Within HSE06+D3, tin diselenide (space group P21/c, No. 14) is found to have a theoretical band gap of 2.10 eV. Experimentally, SnSe2 (phase not stated) has a band gap of 1.0 eV (indirect, bulk).
Bi2Ge2S5 (space group P-3m1, No. 164) was studied in DFT-HSE06, where its theoretical band gap equals 1.00 eV.
InLuO3 (space group Ibca, No. 73) was studied in PBE0, where its theoretical band gap equals 4.31 eV.
magnesium silver antimonide (space group F-43m, No. 216) was studied in DFT-r2SCAN, where its theoretical band gap equals 0.00 eV. In experiments on MgAgSb (I-4c2), the band gap is 0.16 eV (estimate from experiment).